{"formula": "V3 W1", "sg": "Fm3̄m, no. 225", "xc": "r2SCAN", "cell volume per atom [Å³/atom]": 14.0}
{"formula": "LiScTiB6", "sg": "P6mm", "xc": "r2SCAN", "cell volume per atom [Å³/atom]": 9.2}
{"formula": "ordered In₀.₇₅Ga₀.₂₅Se", "sg": "P3m1, no. 156", "xc": "r2SCAN", "cell volume per atom [Å³/atom]": 29.5}
{"formula": "Cd2 Hg1 S2 Se1", "sg": "Cmc2₁, no. 36", "xc": "r2SCAN+rVV10", "cell volume per atom [Å³/atom]": 26.3}
{"formula": "Cd1 K2 S2 Se1 Sn1 Te1", "sg": "P1, no. 1", "xc": "r2SCANh", "cell volume per atom [Å³/atom]": 29.2}
{"formula": "ordered Ga₀.₂Al₀.₈As", "sg": "I4̄, no. 82", "xc": "r2SCAN+rVV10", "cell volume per atom [Å³/atom]": 22.7}
{"formula": "Be1 Ni1 P1", "sg": "Pnma, no. 62", "xc": "r2SCAN", "cell volume per atom [Å³/atom]": 11.1}
{"formula": "Al1 Ge3 O8", "sg": "Cmmm, no. 65", "xc": "r2SCAN+rVV10", "cell volume per atom [Å³/atom]": 9.2}
{"formula": "Os1 Pt1 Sb2 Zr2", "sg": "I4̄2d, no. 122", "xc": "r2SCAN", "cell volume per atom [Å³/atom]": 21.4}
{"formula": "Sr2LaO3", "sg": "Immm", "xc": "r2SCAN+rVV10", "cell volume per atom [Å³/atom]": 16.9}
{"formula": "Ir4 Ni1 W5", "sg": "Pmma, no. 51", "xc": "r2SCAN", "cell volume per atom [Å³/atom]": 14.5}
{"formula": "PdGe3O8", "sg": "Cmmm", "xc": "HSE06", "cell volume per atom [Å³/atom]": 9.6}
{"formula": "Hf1 N4 Sr1 Zr2", "sg": "R3m, no. 160", "xc": "r2SCAN", "cell volume per atom [Å³/atom]": 13.1}
{"formula": "Li4 O5 Re1", "sg": "I4/m, no. 87", "xc": "r2SCAN", "cell volume per atom [Å³/atom]": 8.6}
{"formula": "α-quartz SiO₂", "xc": "r2SCAN", "cell volume per atom [Å³/atom]": 12.6, "measured": "volume = 12.54 Å³/atom (diffraction)"}
{"formula": "Ag4Mn3PdO6", "sg": "C2/m", "xc": "r2SCAN", "cell volume per atom [Å³/atom]": 12.7}